Calculated properties

Calculations on CdHgZn3S5 [R3m] with HSE06 hybrid DFT yield a calculated electronic band gap of 1.85 eV.
In experiments on MoSSe (P3m1), the band gap is 1.96 eV (film, 1 layer, 13 K, scanning tunnelling spectroscopy). With PBE0@PBE, we obtain for a sheet of MoSSe [P-3m1] (3 layers) a calculated electronic band gap of 1.57 eV.